Calculated properties

When ZrGe7O16 (Immm) is calculated with DD-r2SCANH with spin-orbit coupling, the calculated bandgap energy is 5.0 eV. We ran r2SCAN on Sc3Se3S (I4132) and found that its lowest of the three principal plasma energies is 2.74 eV, its middle principal plasma frequency normalised by the highest is 1, its total solar absorptance of a smooth, flat surface is 69 %, its daylight transmittance at a film thickness of 10 nm is 57 %, its plasmonic FOM (−Re ε/Im ε) at 633 nm is 0.00 and its R at 633 nm is 23 %. We ran HSE06 on zinc beryllium oxide (ZnBeO2) (Pna21) (temperature: 300) and found that its κ_L along c at 300 K (HSE06, phonon BTE) is 23.92 W/(m·K) and its HSE06 gain in phonon thermal conductivity at 300 K on removing isotope scattering is 4.8 %. When Hf2Pd3Hg (P4mm) is calculated with Ziman's formula (on r2SCAN's electron-phonon coupling, with PBEsol's spin-orbit correction), the temperature coefficient of the phonon-limited resistivity at 300 K (r2SCAN, with any spin-orbit correction) is 0.348 % per K. When Zn2TeSe (R3m) is calculated with Boltzmann equation in r2SCAN+rVV10, the wave-like tunneling fraction of the lattice thermal conductivity at 300 K from the Boltzmann transport equation with r2SCAN is 1.00 %, the max-to-min anisotropy ratio of the phonon thermal conductivity at 300 K from r²SCAN BTE calculations is 1.06, the lowest directional κ_L at 300 K (r2SCAN, phonon BTE) is 11.53 W/(m·K), the mean ratio of phonon line width to phonon frequency at 300 K (DFT-BTE, r2SCAN) is 1.10 % and the direction-averaged lattice contribution to the thermal conductivity at 300 K from Boltzmann transport theory at the r2SCAN level is 12.00 W/(m·K). When the Ru-Be compound RuBe2 (P63/mmc) is calculated with r2SCAN, the G-modulus is 137 GPa and the Young modulus is 338 GPa. When TiGe2O6 (P42/mnm) is calculated with r2SCAN+U, the volume per atom is 10 Å3/atom. We ran r2SCAN+DMFT at 600 K with a fixed double counting on manganese aluminum silicide (MnAl2Si) (P63/mmc) and found that its resistivity change with the assumed scattering rate scaled by 0.1 is 83 %. When Zn2SeS (P-4m2) (temperature: 300, mass of: Zn, mass: 24.3) is calculated with Boltzmann equation in r2SCAN, with Zn's mass set to 24.3, the coherence fraction κ_C/(κ_P + κ_C) at 300 K from r2SCAN BTE calculations with one element's mass modified is 0.31 %, the r2SCAN BTE 4ph share of heat-carrying phonon scattering at T = 300 K with mass substitution on one element is 11.4 %, the phonon MFP at 50% κ_L accumulation at 300 K from the r2SCAN BTE with the atomic mass of one element modified is 141.3 nm, the κ_ph,a (300 K, r2SCAN BTE, modified mass for one atomic species) is 25.51 W/(m·K), the κ_l,b (300 K, BTE, r2SCAN, mass substitution on one element) is 25.51 W/(m·K) and the lattice thermal conductivity along the c axis at 300 K (BTE, r2SCAN, one element's mass modified) is 21.42 W/(m·K). Experiment gives SrO (Fm-3m) a bulk modulus of 88 GPa (ultrasonic pulse-echo). We ran r2SCAN on B1 SrO and found that its bulk modulus B is 94 GPa. When Li2BaGeTe4 (I-42m) is calculated with HSE06, the lattice thermal conductivity along the most conductive direction at 300 K from the Boltzmann transport equation with HSE06 is 1.69 W/(m·K). When BaPb(BO3)2 (R-3) is calculated with r2SCAN, the bulk modulus B is 96 GPa. When the (11-20) face of cadmium manganese telluride (Cd2MnTe3) (P3m1) is calculated with r2SCAN+rVV10, the ionization energy is 5.6 eV. When the (1 0 1) face of molybdenum iron boride (Mo4FeB3) (I4/mcm) is calculated with r2SCAN, the surface formation energy is 3.4 J/m2. When CuGa3P2Se2 (Fmm2) is calculated with r2SCAN+rVV10, the volume per atom is 21 Å3/atom. We ran r2SCAN+rVV10 on TiZnAl2 (P4/mmm) and found that its G-modulus is 92 GPa and its Young modulus is 219 GPa. Experimentally, GaAs (phase not stated) has a band gap of 1.42 eV (crystalline material). We ran G0W0 with spin-orbit coupling on wurtzite GaAs (P63mc) and found that its calculated bandgap energy is 1.4 eV. When nickel silicide (Ni5Si3) (P63/mcm) is calculated with anisotropic Eliashberg theory in r2SCAN, the anisotropic Eliashberg Tc with the r2SCAN functional (incl. SOC correction, if any) is 0.0 K. We ran r2SCAN on Pr2C2H (C2/c) and found that its mass density is 5.57 g/cc, its energy above the convex hull of competing phases is -3 meV atom⁻¹ and its DOS at the Fermi level is 0.29 per eV per atom. When rubidium copper oxide (RbCuO2) (Cmcm) is calculated with r2SCAN+U+rVV10, the magnetic moment per atom is 0.0 μ_B/atom. We ran r2SCAN on silver cobalt fluoride (AgCoF6) (P-1) (temperature: 300) (remark: without scattering by spins) and found that its phonon thermal conductivity κ_ph in the direction where it is highest, from the Boltzmann equation with r2SCAN at 300 K is 5.45 W/(m·K), its directionally averaged lattice thermal conductivity κ_l at 300 K for a monoisotopic composition (Peierls–Boltzmann equation, r2SCAN) is 4.01 W/(m·K), its κ_ph,a (300 K, r2SCAN BTE) is 4.18 W/(m·K), its lattice thermal conductivity along the b axis at 300 K (BTE, r2SCAN) is 3.24 W/(m·K) and its phonon thermal conductivity along the c axis at 300 K from r2SCAN Boltzmann transport calculations is 5.43 W/(m·K). When thallium copper tin telluride (Tl2Cu2SnTe4) (Fmm2) is calculated with HSE06, the calculated minimum vertical gap between the valence and conduction bands is 0.99 eV, the mass density is 7.33 g/cc and the energy above the convex hull of competing phases is 10 meV atom⁻¹. We ran HSEsol on Cu2Ga2Te3S (C2) and found that its calculated bandgap energy is 1.5 eV. We ran r2SCAN on actinium nitride (AcN) (Fm-3m) and found that its magnetic moment per atom is 0.0 μ_B/atom.